Calculated properties

| crystal | symmetry | case | theory | remark | result | experimental value |
|---|---|---|---|---|---|---|
| FeCr2S4 | Fd-3m | -0.5% uniaxial strain along [001] | PET-OMat-S (machine-learned potential) | - | volume 17.7 Å³/atom | unstrained FeCr2S4 (Fd-3m): volume = 17.85 Å³/atom (diffraction) |
| Y3Co7Cu2 | R-3m | - | DFT-r2SCAN | - | net moment 0.73 μB/atom | - |
| V2MoSe8 | Cmm2 | - | DFT-r2SCAN | - | volume 31.2 Å³/atom | - |
| SnTi2S2Se4 | P3m1 | - | rev-vdW-DF2 | - | volume 22.3 Å³/atom | - |
| Sr2CaNbO6 | C2/m | - | DFT-PBEsol | - | volume 14.1 Å³/atom | - |
| MoNi3Cu4 | P-4m2 | - | DFT-PBEsol | - | volume 11.5 Å³/atom | - |
| Bi2S2Te | Immm | - | rev-vdW-DF2 | - | elastic Debye temperature 128.8 K | - |
| Mo3Co3Cu | R3m | pressurized to 12 GPa | DFT-r2SCAN | doubtful | volume 12.6 Å³/atom | - |